Calculated properties

DFT (r2SCAN) gives PtIrGe₂ (Pmn2₁) a density of states within about 0.2 eV of the Fermi level of 0.138 states/eV per atom.
DFT (r2SCAN) gives MoZrTi₂C₄ (P2/m) a mean distance from the Zr site to its 6 nearest neighbours of 2.268 Å.
LAK gives Ti3Fe6Sn2C (P-3m1) a formation energy of 0.57 eV/atom.
optB88-vdW predicts that Ge₅SiN₈ (I4̄) (remark: doubtful) has a hole mass (harmonic mean over directions) of 1.465 m_e.
DFT-PBE gives SnSi₅C₂Ge₄ (Cm) (+2.4% uniaxial strain along [100], other dimensions held) a mean distance to the nearest neighbour of 2.163 Å, a shortest distance from C to its first shell of neighbours of 1.922 Å and a longest distance from C to its first shell of neighbours of 2.287 Å.
rev-vdW-DF2 predicts that Mo₃WS₈ (Pmm2) has a hole mass (harmonic mean over directions) of 0.757 m_e.
DFT-PBE predicts that PtRb₂C₂ (P3̄m1) (remark: without LO-TO splitting) has a highest zone-center phonon frequency of 1777 cm-1. When PtRb2C2 (P-3m1) is measured, the highest zone-centre phonon is 1833 cm⁻¹ (powder, Raman).
DFT-PBEsol gives SnSiO4 (Pmn21) (-0.75% biaxial strain in the (100) plane) a static dielectric constant of 12.9.
DFT (r2SCAN) predicts that Cr₂CaSiO₆ (C2) has a largest spin moment on one atom of 2.950 μB.
SevenNet-l3i5 (machine-learned potential) predicts that Au (Fm3̄m) has a volume of 18.1 Å³/atom. Experiment gives Au (Fm-3m) a volume of 16.88 Å³/atom (293 K, diffraction).
PET-OMat-S+D3(BJ) (machine-learned potential) gives VBiCs₂O₄ (C2) a volume of 23.9 Å³/atom.
PBE0@PBE predicts that orthorhombic perovskite NbKO₃ (+3% shear strain between [001] and [010]) has a calculated band gap of 4.55 eV.
DFT-PBE predicts that SnAgNi₂ (Fm3̄m) (+0.8% biaxial strain in the (111) plane) has a lattice constant a of 6.213 Å, a density of 9.527 g/cm³, a mean distance to the nearest neighbour of 2.661 Å, a shortest distance from Sn to its first shell of neighbours of 2.658 Å, a longest distance from Sn to its first shell of neighbours of 2.701 Å and a strain normal to the (111) plane of -0.592 %.
PET-MAD-S 1.6 (machine-learned potential) gives Hg₂SSe (P4̄m2) (-0.5% uniaxial strain along [001]) a lowest optical phonon at the zone centre (negative if imaginary) of 25.23 cm⁻¹.
optB86b-vdW predicts that SnO (Pmn21) has a lowest optical phonon at the zone centre (negative if imaginary) of 96.58 cm⁻¹.
EAM (force field) gives AlWMo (Imm2) a volume of 17.4 Å³/atom.
PET-OMat-S (machine-learned potential) gives SrPtSb (P-6m2) (+1.5% biaxial strain in the (0001) plane) a volume of 27.9 Å³/atom.
PBE+D3(BJ) gives TiZrS₄ (P3̄m1) a lowest optical phonon at the zone centre (negative if imaginary) of 38.44 cm⁻¹.
SCAN predicts that Sn₃TiS₄Se₄ (Cm) (remark: doubtful: it includes the strain energy of another functional's geometry) has a formation energy of -0.60 eV/atom.
DFT-PBE predicts that SrAgN (P4₂/mmc) has a density of 5.740 g/cm³, a mean distance to the nearest neighbour of 2.277 Å, a lattice constant a of 4.100 Å, a lattice constant c of 7.212 Å and a mean distance from the Ag site to its 2 nearest neighbours of 2.050 Å.
PET-OMat-S (machine-learned potential) gives A15 V₃As (Pm3̄n) (+1% biaxial strain in the (110) plane) a lowest optical phonon at the zone centre (negative if imaginary) of 143.5 cm⁻¹.
DFT (LDA) predicts that Be₂MgP₂ (P3̄m1) (-2.4% uniaxial strain along [11-20]) has an energy relative to the unstrained cell of 5.003 meV/atom and a uniaxial stress, positive in tension of -4.883 GPa.
DFT-PBEsol gives SrCu4As2 (R-3m) (-1% biaxial strain in the (0001) plane) a density of states within about 0.2 eV of the Fermi level of 0.261 states/eV per atom, an energy relative to the unstrained cell of 2.483 meV/atom and a mean in-plane stress, positive in tension of -2.273 GPa.
MACE-MPA-0 (machine-learned potential) predicts that O3-NaNiO2 (R-3m) (at 5 GPa) has a volume of 9.8 Å³/atom. Experiment gives NaNiO2 (C2/m) at ambient pressure a volume of 9.98 Å³/atom (diffraction).
DFT-PBE gives Nb₂Se₅ (I4/mmm) (at 2 GPa) a volume of 38.3 Å³/atom.
DFT-PBE predicts that an atomically thin sheet of W₂SeTe₃ has a lowest optical phonon at the zone centre (negative if imaginary) of 74.06 cm⁻¹.
DFT-PBE predicts that GeScSbTe₄ (I4̄m2) has a volume of 31.2 Å³/atom.
SevenNet-l3i5 (machine-learned potential) gives Sr₃Si₂As₄ (C2/c) (remark: without LO-TO splitting) a highest zone-center phonon frequency of 394 cm-1.
SCAN gives MgCl₂ (P4₂/mnm) (-2% biaxial strain in the (001) plane) a calculated smallest direct gap of 5.707 eV. When unstrained MgCl2 (R-3m) is measured, the band gap is 7.5 eV (estimated from Cl K X-ray emission and absorption spectra).
DFT-PBEsol gives Co₆ZrGe₆ (P6/mmm) (+1.5% biaxial strain in the (0001) plane) a calculated band gap of 0.00 eV.
PET-MAD-S 1.6 (machine-learned potential) predicts that a sheet of Al2BN3 (+2% biaxial strain in its plane) has a lowest optical phonon at the zone centre (negative if imaginary) of 194.1 cm⁻¹.
r²SCAN+D3(BJ) gives Al₄S₃Se₃ (P2/m) a mean electron effective mass of 0.31 m_e.